| Formula | Symmetry | Case | Theory | Remark | Result | experiment |
|---|---|---|---|---|---|---|
| BaReBi2 | I-4m2 | - | SevenNet-l3i5 (machine-learned potential) | without LO-TO splitting | ω_max(Γ) 155 cm⁻¹ | - |
| Co3Pd2Ni2 | R3m | - | MACE-MPA-0 (machine-learned potential) | - | volume per atom 12.4 Å³/atom | - |
| Ba2CaHf3O9 | Cmmm | - | DFT-r2SCAN | doubtful: it includes the strain energy of another functional's geometry | E_f -3.59 eV/atom | - |
| GaAlN2 | Cm | Cm order with 56% unlike pairs | DFT-PBE | - | E_f -0.93 eV/atom | - |
| Ge2AlTaO6 | P4/mmm | in the unit cell of Sn2AlTaO6 | DFT-PBEsol | - | mean nearest-neighbour distance 2.043 Å; mean bond length between the Ge site and its 4 nearest neighbours 2.491 Å | - |
| kesterite-type CZTS | - | - | DFT-PBE | - | volume per atom 20.5 Å³/atom | volume = 20.02 Å³/atom (293 K, diffraction) |
| 3R graphite (carbon) | - | initially C2/m | rev-vdW-DF2 | - | G_VRH 116.6 GPa; Young's modulus (Voigt–Reuss–Hill average) 281.1 GPa; elastic stiffness coefficient c11 1059 GPa; elastic stiffness coefficient c12 189.7 GPa; elastic stiffness coefficient c13 -3.95 GPa; elastic stiffness coefficient c33 40.48 GPa | C (diamond, Fd-3m): shear modulus = 532.6 GPa (single crystal, GHz-ultrasonic interferometry), Young's modulus = 1000 GPa (298 K) |
| LaScAlBiO6 | Pm | - | optB86b-vdW | - | hole eff. mass (directional harmonic avg.) 2.461 m₀ | - |
| Fe6PtNi | P4/mmm | +2% biaxial strain in the (001) plane | DFT-PBEsol | - | a 3.975 Å; lattice parameter c 5.986 Å; density ρ 10.34 g cm⁻³; mean nearest-neighbour distance 2.467 Å; minimum first-shell distance around Fe 2.445 Å; d_max from Fe to its first coordination shell 2.993 Å | - |
| bronze-phase titanium dioxide | - | (001) biaxial strain, ε∥ = -3%, ε⊥ = 0 | SevenNet-0 (machine-learned potential) | - | E_strained − E_unstrained 29.88 meV atom⁻¹; average of the two in-plane principal stresses (tension taken as positive) -13.91 GPa | - |
| cubic perovskite strontium cobaltite | Pm-3m | (001) biaxial strain, ε∥ = -3%, ε⊥ = 0 | DFT-PBEsol | - | magnetic moment per atom 0.50 μ_B/atom | unstrained SrCoO3 (cubic perovskite, Pm-3m): saturation moment per atom = 0.5 μB |
| ordered ZnS0.5Se0.25Te0.25 | P3m1 | - | SCAN | - | electron band mass 0.16 m₀ | - |